First-principles data

crystal & symmetry & system & theory & result & expt. \\
\hline
Tl2BaF4 & I4/mmm & - & r2SCAN+rVV10 & magnetic moment per atom 0.0 μB/atom & - \\
NaZnP & P4/nmm, no. 129 & - & r2SCAN+rVV10 & calculated bandgap energy 1.2 eV & - \\
(0 0 1) LaFeSi surface & P4/nmm, no. 129 & non-spin-polarized & PBE & WF 2.4 eV & LaFeSi (P4/nmm): work function = 3.2 eV (powder) \\
sillimanite (Al2SiO5) & - & - & r²SCAN & magnetic moment per atom 0.0 μB/atom & - \\
ThGe(PO4)2 & Pc, no. 7 & non-spin-polarized & r²SCAN & crystal density 5.28 g/cm3; crystal binding energy relative to isolated atoms 5.94 eV/atom & - \\
Cu3PS4 & P6_3mc, no. 186 & - & HSE06 & calculated bandgap energy 1.6 eV & - \\
Si grown at 1200 °C and doped with B to 10^18.15 cm⁻³ & - & - & HSE (25% exact exchange in Si, 33% in Ge) defect energies with mass action & log₁₀(p/cm⁻³) 18.11; decimal logarithm of the solubility in atoms per cubic centimetre 19.68; μ − μ_sat -0.569 eV & - \\
Cd2OCl2 & P-3m1, no. 164 & - & evGW0 from PBE & smallest direct gap from eigenvalue self-consistent GW0 2.94 eV & - \\
chalcopyrite CuAlSe2 & I-42d, no. 122 & - & HSE06+D3 & calculated bandgap energy 2.5 eV & band gap = 2.7 eV \\
Cs2PdF6 & Fm-3m, no. 225 & - & r²SCAN & formation energy -2.4 eV/atom & - \\
FeOCl & Pmmn, no. 59 & - & r2SCAN+rVV10 & calculated bandgap energy 1.3 eV & band gap = 1.9 eV \\
(1 0 0) ZrIr5AuAl3 surface & P4/mmm, no. 123 & - & r²SCAN & E_surf 2.3 J/m2 & - \\